We ran r2SCAN+rVV10 on SnGeTe2 in No. 160 and found that its average volume per atom is 29 Å³/atom.

When BaPb2V2O8 in No. 166 is calculated with r2SCAN meta-GGA, the net magnetic moment μ is 0.0 μ_B/atom.

We ran DFT (PBE) on ErCo2B2 in No. 70 and found that its formation energy is -0.5 eV/atom.

When LiNdSe2 in No. 166 is calculated with r2SCAN+rVV10, the formation energy is -1.9 eV/atom.

When Lu(OH)Cl2 in No. 11 is calculated with r2SCAN+D4, the net magnetic moment μ is 0.0 μ_B/atom.

We ran r2SCAN meta-GGA on BaCaSi2N4 in No. 4 and found that its formation energy is -1.3 eV/atom.

Experimentally, LiInS2 (Pna21) has a volume of 22.43 Å³/atom (diffraction). When lithium indium sulfide (LiInS2) in No. 8 is calculated with r2SCAN meta-GGA, the average volume per atom is 23 Å³/atom.

We ran r2SCAN meta-GGA on Na5V3O8 in No. 1 and found that its formation energy is -2.3 eV/atom.

We ran r2SCAN+U on Cr2F7 in No. 74 and found that its maximum on-site magnetic moment is 2.40 μ_B.

When K2Ni(CO3)2 in No. 12 is calculated with r2SCAN meta-GGA, the maximum on-site magnetic moment is 1.72 μ_B and the saturation magnetic polarisation Js is 0.18 T.

We ran DFT (PBE) on Ba2ScInS5 in Cmc21 and found that its mass per unit volume is 4.17 g/cm^3 and its cohesive energy per atom is 4.52 eV/atom.

We ran r2SCAN+U on spinel MgRh2O4 and found that its formation energy is -1.6 eV/atom.

We ran r2SCAN+U on ferrous titanate (FeTiO3) in No. 137 and found that its net magnetic moment μ is 0.0 μ_B/atom.

When CrB-type LaGa is calculated with r2SCAN meta-GGA, the formation energy is -0.7 eV/atom.

We ran r2SCAN meta-GGA on CeMg2Ni in No. 63 and found that its formation energy is -0.2 eV/atom.

When RbAu2NbTe4 in P2 is calculated with HSE06 hybrid DFT, the formation energy is -0.6 eV/atom.